Compound  Space group  Case  observed  Functional  Remark  Result
PtNiCuAl3  R3m  Sn substituting for Al (next to 3 Al, 3 Cu, 3 Ni and 1 Pt), 1 in 12  -  r2SCAN  -  DOS within ~0.4 eV of EF 0.470 states/eV per atom
delafossite CuInO2(11-20) slab  -  slab thickness = 8.3 Å  -  revPBE  doubtful: it includes the strain energy of another functional's geometry  surface formation energy 0.84 J/m^2
Ba2IrO4  I4/mmm, #139  N dopant on an O site (N_O) (next to 1 Ir), 1/20 substitution  -  PBE  doubtful: it includes the strain energy of another functional's geometry  substitution energy E_sub 3.79 eV
AgPS3(010) slab  C2/m, #12  slab thickness = 10.1 Å  -  RPBE  -  ionization energy 5.06 eV
MnSe  C2/m  Sb substituting for Se, under +2% of biaxial strain in the (11-20) plane, 1 in 18  -  r2SCAN  doubtful  total magnetic moment per cell 0.030 Bohr magnetons; maximum atom-resolved spin moment 4.305 Bohr magnetons
ordered SnS0.5Se0.5  Pmc21, #26  nanosheet, 3L  -  GLLB-SC  -  calculated bandgap energy 1.42 eV
InAl2P2As  P3m1, #156  -  -  LDA  -  bulk modulus B0 78 GPa
In  Im-3m  (110) surface, 15.8 Å film  In (I4/mmm): mean surface energy = 0.63 J/m² (generally measured just below melting point)  PBE  doubtful: it includes the strain energy of another functional's geometry  surface formation energy 0.29 J/m^2
WTaS4  P-6m2, #187  neutral vacant W site (Vac_W), 24-atom supercell, elemental reference states  -  PBE+D3(BJ)  -  formation enthalpy 6.33 eV
TiNbVTaO8  Pm, #6  -  -  SCAN  doubtful: it includes the strain energy of another functional's geometry  formation enthalpy -3.05 eV/atom
orthorhombic GeS  Pnma  sheet, 3 layers  GeS (orthorhombic layered, Pnma): ionisation energy = 5.74 eV (XPS)  PBEsol  -  ionization energy 4.93 eV
ordered Sb2Se0.5S0.5Te2  -  nanosheet  -  PET-OMat-S (machine-learned potential)  -  formation enthalpy -0.14 eV/atom